Calculated properties

We ran HSE06 hybrid DFT on otavite (cadmium carbonate) [R3̄c] and found that its computed largest gap near EF is 4.723 eV and its computed E_LUMO − E_HOMO is 4.723 eV.

When tetragonal FeNi₂ (1 1 0) [I4/mmm] (d_slab = 7.1 Å) is calculated with AM05 (remark: doubtful: it includes the strain energy of another functional's geometry), the specific surface energy is 2.9 J/m2.

We ran DFT (PBEsol) on cubic Ba₂ZrTaO₆ [Fm3̄m] and found that its density is 7.602 g/cc, its ⟨dNN⟩ is 2.206 Å, its unit cell dimension a is 8.251 Å, its average nearest-neighbor distance around Zr (CN = 6) is 2.109 Å and its average nearest-neighbor distance around Ta (CN = 6) is 2.016 Å.

When a neutral Li interstitial defect in triclinic BiSbS₃ [P1̄] (30-site supercell, all Δμ = 0 relative to the elemental phases) is calculated with r2SCAN meta-GGA (remark: doubtful: it includes the strain energy of another functional's geometry), the formation enthalpy is -0.9 eV.

When the (010) surface of IrNiGe2 [P21/m] (3.6 Å film) is calculated with DFT (PBEsol), the specific surface energy is 1.4 J/m2.

We ran DFT (PBEsol) on F incorporated on the O sublattice (4-fold site) in A-type scandium oxide (site fraction 1/18) and found that its unit cell dimension a is 3.377 Å, its cell length c is 5.541 Å, its mean dopant–neighbour distance over the 4 closest atoms is 2.212 Å and its per-atom volume change ΔV/V0 is 0.731 %.

We ran DFT-LDA on tetragonal hafnium titanate (HfTiO₄) [I4₁/amd] and found that its density is 6.863 g/cc, its ⟨dNN⟩ is 1.834 Å, its unit cell dimension a is 6.691 Å, its cell length c is 6.277 Å and its average nearest-neighbor distance around Ti (CN = 4) is 1.785 Å. Measurements on HfTiO4 (Pbcn) find a density of 7.21 g/cm³.

We ran BLYP on a (001) film of TiGeSi (about 9 Å thick (on the ordered crystal's own axes)) and found that its mean density of states in a window of roughly ±0.2 eV centred on EF is 0.803 states/eV per atom.

We ran DFT-LDA on triclinic Ge₂SeS₃ [P1] (remark: doubtful: it includes the strain energy of another functional's geometry) and found that its GeSe₂–GeS₂ mixing energy (Fdd2 endmembers as reference) is -5.150 meV/atom.

We ran DFT (PBE) on tetragonal MgCd₂ZnSe₄ [I4̄] and found that its unit cell dimension a is 6.037 Å and its cell length c is 12.03 Å.

When the (110) surface of NaBi [P4/mmm] (4.8 Å film) is calculated with DFT (PBE), the specific surface energy is 0.3 J/m2.

We ran MEAM (force field) on CoNi3 [I4/mmm] and found that its frequency of the lowest Γ-point optical mode (negative values denote imaginary frequencies) is 221.3 cm^-1.

We ran PBE+D3(BJ) on NbWSe4 [P-3m1] and found that its mean density of states in a window of roughly ±0.4 eV centred on EF is 0.385 states/eV per atom.

We ran DFT (PBE) on C substituting for Ge in PbGe [F-43m] (1 in 16) and found that its mean density of states in a window of roughly ±0.4 eV centred on EF is 0.205 states/eV per atom.

We ran DFT (PBE) on a 2D sheet of WSSe (biaxial strain ε∥ = -1%) (remark: doubtful) and found that its VBM depth below vacuum is 5.0 eV.

When a neutral O monovacancy (3-fold site) in monoclinic H₄CdZnO₄ [P2/m] (30-site supercell, all Δμ = 0 relative to the elemental phases) is calculated with r2SCAN+D3(BJ), the formation enthalpy is 3.4 eV.

We ran MACE-MPA-0 (machine-learned potential) on orthorhombic HfZrSn₂O₈ [Pmm2] and found that its cell volume per atom is 21 Å3/atom.

When a 2D sheet of rhombohedral BiSbSeTe₂ [R3m] (3-layer) is calculated with PBE0@PBE (remark: doubtful), the electron affinity is 4.2 eV.

When monoclinic PdAuSn₆Bi₂ [P2] is calculated with PET-MAD-S 1.6 (machine-learned potential) (remark: without LO-TO splitting), the top zone-centre optical mode is 138 cm^-1.

We ran MACE-MPA-0 (machine-learned potential) on rhombohedral La₂BiAlO₆ [R3̄] and found that its second-order elastic constant C44 is 27.94 GPa, its Poisson's ratio (Hill) is 0.370, its polycrystalline longitudinal sound velocity is 4.958 km/s, its vt (polycrystal) is 2.252 km/s and its θD from elastic constants is 313.4 K.

We ran DFT (PBE) on NiAs-type manganese antimonide and found that its cell volume per atom is 20 Å3/atom. In experiments on MnSb (P63/mmc), the volume is 21.57 Å³/atom (diffraction).

We ran DFT (PBE) on a neutral Zn monovacancy in trigonal MgCdZnO₃ [P3m1] (24-atom host supercell) and found that its total spin magnetic moment of the cell is 2 μB and its maximum spin magnetic moment on a single atom is 0.332 μB.

When a neutral Ge monovacancy in tetragonal Si₂CGe [P4̄m2] (32-atom host supercell) is calculated with DFT (PBEsol), the average outward displacement of the defect's nearest neighbors is -0.258 Å and the largest displacement of a host atom is 0.459 Å.

When a neutral P vacancy in zinc-blende AlP [F-43m] (54-atom cell, P-rich) is calculated with revPBE (remark: doubtful: it includes the strain energy of another functional's geometry), the formation enthalpy is 4.0 eV.

When orthorhombic bismuth trifluoride is calculated with DFT (PBEsol), the unit cell dimension a is 6.778 Å, the lattice constant b is 7.177 Å, the cell length c is 4.379 Å, the density is 8.293 g/cc, the ⟨dNN⟩ is 2.358 Å and the shortest nearest-neighbor distance is 2.352 Å. Experiment gives BiF3 (Pnma) a = 6.56, b = 7.017, c = 4.845 Å (powder XRD, on the paper's own axes). Experiment gives BiF3 (phase not stated) a density of 8.3 g/cm³.

We ran LDA (VWN) on Te incorporated on the Cl sublattice in α-beryllium chloride [Ibam] (x_Te = 25%) and found that its computed largest gap near EF is 3.630 eV and its computed E_LUMO − E_HOMO is 0.419 eV.

We ran PBE+D3(BJ) on monoclinic SiGe₄C [Cm] (remark: doubtful: it includes the strain energy of another functional's geometry) and found that its ΔEf is 0.4 eV/atom.

When the (001) surface of stishovite (SiO2) [P42/mnm] (6.7 Å film) is calculated with DFT (PBEsol), the specific surface energy is 3.0 J/m2. In the lab, SiO2 (phase not stated) shows a mean surface energy of 0.287 J/m².

We ran DFT (PBEsol) on cubic silver (Ag) [Fm3̄m] and found that its cell volume per atom is 17 Å3/atom. Experiment gives it a volume of 16.87 Å³/atom (diffraction).

We ran r2SCAN meta-GGA on orthorhombic HfTaB₄ [Immm] and found that its mean density of states in a window of roughly ±0.4 eV centred on EF is 0.218 states/eV per atom.

When a neutral Se vacancy (site 3 of 3) in WMo3Se3Te5 [P3m1] (36-atom cell) is calculated with DFT (PBE), the total spin magnetic moment of the cell is 0.100 μB and the maximum spin magnetic moment on a single atom is 0.033 μB.

We ran DFT (PBE) on the neutral As self-interstitial in trigonal Ga₂PAs [P3m1] (36-atom host supercell) and found that its computed E_LUMO − E_HOMO is 0.000 eV.